DFT results

L12 yttrium trialuminide; PBEsol; isotropic Poisson ratio (VRH): 0.183; polycrystalline longitudinal elastic wave velocity v_l: 6.712 km s⁻¹; transverse elastic wave velocity in the polycrystal: 4.181 km s⁻¹; elastic Debye temperature θ_D: 515.8 K
TiSiO4 (space group F-43m), on the lattice of SnSiO4; LDA; isotropic Poisson ratio (VRH): 0.346; polycrystalline longitudinal elastic wave velocity v_l: 8.556 km s⁻¹; transverse elastic wave velocity in the polycrystal: 4.154 km s⁻¹; elastic Debye temperature θ_D: 499.6 K
ordered Sn₀.₁₂₅Ge₀.₈₇₅ (space group No. 215); GFN1-xTB (tight binding); isotropic Poisson ratio (VRH): 0.311; empirical Vickers hardness estimate: 4.536 GPa; polycrystalline longitudinal elastic wave velocity v_l: 4.602 km s⁻¹; transverse elastic wave velocity in the polycrystal: 2.410 km s⁻¹; elastic Debye temperature θ_D: 273.9 K
Ba₂LiO₆Re (space group No. 225), in the LiSr₂ReO₆ lattice; PBEsol; isotropic Poisson ratio (VRH): 0.299; polycrystalline longitudinal elastic wave velocity v_l: 5.537 km s⁻¹; transverse elastic wave velocity in the polycrystal: 2.963 km s⁻¹; elastic Debye temperature θ_D: 431.5 K
TiNbRu2 (space group Fm-3m); PBEsol; isotropic Poisson ratio (VRH): 0.365; polycrystalline longitudinal elastic wave velocity v_l: 5.975 km s⁻¹; transverse elastic wave velocity in the polycrystal: 2.759 km s⁻¹; elastic Debye temperature θ_D: 376.8 K
half-Heusler BiNiSc (space group No. 216); PBEsol; isotropic Poisson ratio (VRH): 0.252; polycrystalline longitudinal elastic wave velocity v_l: 4.518 km s⁻¹; transverse elastic wave velocity in the polycrystal: 2.601 km s⁻¹; elastic Debye temperature θ_D: 319.2 K
elpasolite cesium sodium yttrium fluoride; vdW-DF-cx; isotropic Poisson ratio (VRH): 0.247; polycrystalline longitudinal elastic wave velocity v_l: 3.642 km s⁻¹; transverse elastic wave velocity in the polycrystal: 2.111 km s⁻¹; elastic Debye temperature θ_D: 262.5 K
cadmium telluride (CdTe) (space group No. 225), in the MnTe lattice; PBE; isotropic Poisson ratio (VRH): 0.370; polycrystalline longitudinal elastic wave velocity v_l: 4.244 km s⁻¹; transverse elastic wave velocity in the polycrystal: 1.928 km s⁻¹; elastic Debye temperature θ_D: 224.6 K [expt.: unstrained CdTe (F-43m): Poisson's ratio = 0.4; unstrained CdTe (sphalerite, F-43m): Debye temperature = 158 K (best fit to thermal property data); unstrained CdTe (zincblende, F-43m): longitudinal speed of sound = 3.35 km/s, transverse speed of sound = 1.7 km/s (300 K)]
zinc-blende hafnium carbide; PBEsol; isotropic Poisson ratio (VRH): 0.438 [expt.: HfC (Fm-3m): Poisson's ratio = 0.17 (298 K, approximate value)]
gallium phosphate (GaPO₄) (space group No. 82); PBE (remark: doubtful); isotropic Poisson ratio (VRH): 0.200
RuSi (space group P213), on the lattice of CoSi; PBE; isotropic Poisson ratio (VRH): 0.335; polycrystalline longitudinal elastic wave velocity v_l: 8.890 km s⁻¹; transverse elastic wave velocity in the polycrystal: 4.428 km s⁻¹; elastic Debye temperature θ_D: 667.9 K
MnO₆Sr₂Ti (space group No. 225); PBEsol (remark: not the ground state); isotropic Poisson ratio (VRH): 0.241; polycrystalline longitudinal elastic wave velocity v_l: 7.935 km s⁻¹; transverse elastic wave velocity in the polycrystal: 4.638 km s⁻¹; elastic Debye temperature θ_D: 683.2 K
cubic mercuric fluoride, in the CdF₂ lattice; LDA+U; isotropic Poisson ratio (VRH): 0.432; polycrystalline longitudinal elastic wave velocity v_l: 4.521 km s⁻¹; transverse elastic wave velocity in the polycrystal: 1.561 km s⁻¹; elastic Debye temperature θ_D: 227.5 K
ordered In₀.₇₅Ga₀.₂₅N (space group No. 215); r²SCAN+rVV10; isotropic Poisson ratio (VRH): 0.328; empirical Vickers hardness estimate: 9.410 GPa; polycrystalline longitudinal elastic wave velocity v_l: 5.996 km s⁻¹; transverse elastic wave velocity in the polycrystal: 3.031 km s⁻¹; elastic Debye temperature θ_D: 415.9 K
B1 lead telluride; r2SCAN (remark: doubtful); isotropic Poisson ratio (VRH): 0.241 [expt.: Poisson's ratio = 0.27 (cubic, polycrystal, 293 K)]
L21 AlFe₂Nb; r2SCAN; isotropic Poisson ratio (VRH): 0.236; polycrystalline longitudinal elastic wave velocity v_l: 7.489 km s⁻¹; transverse elastic wave velocity in the polycrystal: 4.399 km s⁻¹; elastic Debye temperature θ_D: 621.2 K
B2 nickel monoaluminide; optB88-vdW; isotropic Poisson ratio (VRH): 0.303; polycrystalline longitudinal elastic wave velocity v_l: 6.569 km s⁻¹; transverse elastic wave velocity in the polycrystal: 3.492 km s⁻¹; elastic Debye temperature θ_D: 503.6 K [expt.: Poisson's ratio = 0.313 (polycrystal, 295 K)]
Mg₃Sc (space group No. 221); AM05; isotropic Poisson ratio (VRH): 0.332
SrEu3O4 (space group Pm-3m); PBE; isotropic Poisson ratio (VRH): 0.227; polycrystalline longitudinal elastic wave velocity v_l: 4.788 km s⁻¹; transverse elastic wave velocity in the polycrystal: 2.845 km s⁻¹; elastic Debye temperature θ_D: 368.0 K
3C-gallium phosphide; LDA; isotropic Poisson ratio (VRH): 0.241; empirical Vickers hardness estimate: 8.516 GPa; polycrystalline longitudinal elastic wave velocity v_l: 6.240 km s⁻¹; transverse elastic wave velocity in the polycrystal: 3.647 km s⁻¹; elastic Debye temperature θ_D: 445.7 K [expt.: Poisson's ratio = 0.31 (single crystal), Knoop hardness = 945 kgf/mm² (300 K), longitudinal speed of sound = 6.32 km/s (298 K), transverse speed of sound = 3.75 km/s, Debye temperature = 446 K (sphalerite)]
AlP (space group F-43m), on the lattice of AlAs; optB86b-vdW; isotropic Poisson ratio (VRH): 0.160; polycrystalline longitudinal elastic wave velocity v_l: 7.210 km s⁻¹; transverse elastic wave velocity in the polycrystal: 4.587 km s⁻¹; elastic Debye temperature θ_D: 526.0 K [expt.: unstrained AlP (F-43m): Debye temperature = 687 K (300 K)]
Ag₇Li (space group No. 225); r2SCAN; isotropic Poisson ratio (VRH): 0.339; polycrystalline longitudinal elastic wave velocity v_l: 3.825 km s⁻¹; transverse elastic wave velocity in the polycrystal: 1.890 km s⁻¹; elastic Debye temperature θ_D: 245.5 K
cubic CsPbBr3 (space group Pm-3m); PBE; isotropic Poisson ratio (VRH): 0.313; polycrystalline longitudinal elastic wave velocity v_l: 2.570 km s⁻¹; transverse elastic wave velocity in the polycrystal: 1.341 km s⁻¹; elastic Debye temperature θ_D: 127.1 K
CsCl-type cesium bromide (space group No. 221); PBEsol; isotropic Poisson ratio (VRH): 0.250; polycrystalline longitudinal elastic wave velocity v_l: 2.488 km s⁻¹; transverse elastic wave velocity in the polycrystal: 1.436 km s⁻¹; elastic Debye temperature θ_D: 140.8 K [expt.: Poisson's ratio = 0.259 (CsCl structure, 300 K, Hill average of single-crystal constants, ultrasonic pulse), longitudinal speed of sound = 2.491 km/s (CsCl type, single crystal, 286 K, Hill average of single-crystal constants, ultrasonic pulse), transverse speed of sound = 1.408 km/s (CsCl type, single crystal, 298 K, Hill average of single-crystal constants, ultrasonic pulse), Debye temperature = 125 K]
wurtzite gallium antimonide; PBEsol; isotropic Poisson ratio (VRH): 0.252; empirical Vickers hardness estimate: 4.172 GPa; transverse elastic wave velocity in the polycrystal: 2.226 km s⁻¹; elastic Debye temperature θ_D: 240.9 K [expt.: GaSb (F-43m): Poisson's ratio = 0.248 (isotropic average of measured elastic constants), transverse speed of sound = 2.52 km/s, Debye temperature = 265 K (bulk value); GaSb (zincblende, F-43m): hardness = 450 kgf/mm²]
rock-salt barium telluride (space group No. 225); PBE; isotropic Poisson ratio (VRH): 0.257; polycrystalline longitudinal elastic wave velocity v_l: 3.186 km s⁻¹; transverse elastic wave velocity in the polycrystal: 1.821 km s⁻¹; elastic Debye temperature θ_D: 170.7 K
Rb2PtH6 (space group Fm-3m), on the lattice of Cs2PtH6; vdW-DF; isotropic Poisson ratio (VRH): 0.191; polycrystalline longitudinal elastic wave velocity v_l: 2.124 km s⁻¹; transverse elastic wave velocity in the polycrystal: 1.313 km s⁻¹; elastic Debye temperature θ_D: 156.2 K
c-silicon; r2SCAN; isotropic Poisson ratio (VRH): 0.210; empirical Vickers hardness estimate: 10.48 GPa; polycrystalline longitudinal elastic wave velocity v_l: 9.035 km s⁻¹; transverse elastic wave velocity in the polycrystal: 5.472 km s⁻¹; elastic Debye temperature θ_D: 662.0 K [expt.: Poisson's ratio = 0.23 (substrate, approximate), microindentation hardness = 1100 kgf/mm² (293 K, as cast), longitudinal speed of sound = 8.95 km/s (298 K, isotropic average from elastic moduli), transverse speed of sound = 5.84 km/s (approximate), Debye temperature = 658 K (diamond, below 4 K)]
rock-salt cesium fluoride; LDA; isotropic Poisson ratio (VRH): 0.341; polycrystalline longitudinal elastic wave velocity v_l: 3.130 km s⁻¹; transverse elastic wave velocity in the polycrystal: 1.536 km s⁻¹; elastic Debye temperature θ_D: 176.6 K [expt.: Poisson's ratio = 0.318 (Voigt-Reuss-Hill average of Haussühl's measured elastic constants), Debye temperature = 245 K (from measurements near half the Debye temperature)]
SrHfO3 (space group Pm-3m), on the lattice of SrTiO3; PBEsol; isotropic Poisson ratio (VRH): 0.301; polycrystalline longitudinal elastic wave velocity v_l: 7.772 km s⁻¹; transverse elastic wave velocity in the polycrystal: 4.148 km s⁻¹; elastic Debye temperature θ_D: 605.1 K [expt.: unstrained SrHfO3 (orthorhombic perovskite, Pnma): longitudinal speed of sound = 6118 m/s (ceramic, 298 K, 91% dense, ultrasonic pulse-echo), transverse speed of sound = 3531 m/s (ceramic, 298 K, 91% dense, ultrasonic pulse-echo), Debye temperature = 490 K (ceramic, from elastic constants, 91% dense, ultrasonic pulse-echo)]
CN₃Zr₄ (space group No. 221); PBE; isotropic Poisson ratio (VRH): 0.232; polycrystalline longitudinal elastic wave velocity v_l: 8.056 km s⁻¹; transverse elastic wave velocity in the polycrystal: 4.757 km s⁻¹; elastic Debye temperature θ_D: 678.6 K
rock-salt lead selenide; PBE; isotropic Poisson ratio (VRH): 0.256; polycrystalline longitudinal elastic wave velocity v_l: 3.245 km s⁻¹; transverse elastic wave velocity in the polycrystal: 1.859 km s⁻¹; elastic Debye temperature θ_D: 197.8 K [expt.: Poisson's ratio = 0.29 (300 K, ultrasonic pulse-echo), longitudinal speed of sound = 3220 m/s (NaCl type), transverse speed of sound = 1750 m/s (300 K, ultrasonic pulse-echo), Debye temperature = 138 K (cubic, single crystal)]